Calculations on Co8Si3Ge in Pm (spins ferromagnetic) with PBE yield a computed band-gap energy of 0.00 eV.

Calculations on Hf3ZrC3P in Pmmm, No. 47 with LDA yield a computed band-gap energy of 0.00 eV.

With RPBE+SOC, we obtain for Ag2TaNbS6 in P4/m (at 6 GPa) a computed band-gap energy of 0.00 eV.

With LAK, we obtain for tungsten phosphide in I4_1md, No. 109 a computed band-gap energy of 0.00 eV. In the lab, WP (B31, Pnma) shows a band gap of 0 eV (a metal, no gap).

With PBE, we obtain for paraelectric hexagonal yttrium manganite in P6_3/mmc, No. 194 (+2% (10-10) biaxial strain) (remark: doubtful: the cells may differ in a second way, such as a distortion that only some of them made, so their differences needn't come from the stated change) a computed band-gap energy of 0.63 eV. When unstrained YMnO3 (P63cm) is measured, the optical gap is 1.35 eV (powder, absorption edge).

With HSE06@PBE, we obtain for ordered Sn0.5Ge2Si0.5N4 in C2/m, No. 12 (-1.2% (010) biaxial strain) a computed band-gap energy of 2.67 eV.

Calculations on Sc3In2GaN6 in R3, No. 146 with PBE yield a computed band-gap energy of 1.57 eV.

With AM05, we obtain for AuAg3 in P-6m2, No. 187 a computed band-gap energy of 0.00 eV.

Calculations on WSTe in P-6m2, No. 187 (P3m1 ordering, 30% unlike pairs) with optB88-vdW yield a computed band-gap energy of 0.00 eV.

With PBE+D3(BJ), we obtain for ordered CdS0.75Se0.25 in Cm, No. 8 a computed band-gap energy of 0.87 eV.

With PBE, we obtain for L12 PtNi3 in Pm-3m, No. 221 (4 GPa) a computed band-gap energy of 0.00 eV.

Calculations on ScYO3 in P6_3/mmc, No. 194 with PBE yield a computed band-gap energy of 3.33 eV. Measurements on ScYO3 (phase not stated) find a band gap of 5.8 eV (film, co-sputtered on Ge).

With HSE06, we obtain for Na6CdI8 in Fm-3m, No. 225 a computed band-gap energy of 3.65 eV.

With HSE06@PBE, we obtain for ordered Ge1.5Si1.5N4 in R-3m, No. 166 (+2.4% uniaxial strain parallel to [0001]) a computed band-gap energy of 3.61 eV.

Calculations on c-boron nitride (+2% biaxial (001) strain at constant perpendicular cell length) with GW (G0W0@PBE) yield a computed band-gap energy of 5.62 eV. In the lab, unstrained BN (cubic, F-43m) shows a band gap of 6.4 eV.

Calculations on Ni8GeSi7 in Pm with PBEsol yield a computed band-gap energy of 0.00 eV.